compound  symmetry  case  theory  remark  cell volume per atom [Å³/atom]  lab value
Sc6NiPd2Zn3  Cmmm  -  HSEsol  -  17.5  -
intermetallic WCo  Pmma, orthorhombic  biaxially strained by +1.5% in the (001) plane  r2SCAN  -  13.1  -
Sr2CuPbTe4  P2/m  -  PBEsol  -  32.1  -
Ba2Tl2O5  Ima2  -  r2SCAN+SOC  -  18.2  Ba2Tl2O5 (Pnma): volume 18.17 Å³/atom (diffraction)
intermetallic BaY  P3̄m1, trigonal  -  PET-OMat-S (machine-learned potential)  -  43.3  -
MnRu2Sn  Fm-3m  -  HSE06  not the ground state  15.0  -
Ba2NF  R-3m  +1.6% biaxial strain in the (0001) plane  optB88-vdW  -  23.2  -
magnesium tetraphosphide  P2₁/c, monoclinic  at a pressure of 10 GPa  PBEsol  -  17.1  MgP4 (P21/c) at ambient pressure: volume 19.46 Å³/atom (diffraction)
In₂PSb  Cm, monoclinic  -  SevenNet-l3i5 (machine-learned potential)  -  31.3  -
intermetallic TaIr₂  P2/m, monoclinic  -  MACE-MPA-0 (machine-learned potential)  -  15.4  -
intermetallic Co₅PtNi₂  I4/mmm, tetragonal  -  HSEsol  -  11.7  -
CdMgZnSSe2  Cc  -  PBE0-1/3  -  24.7  -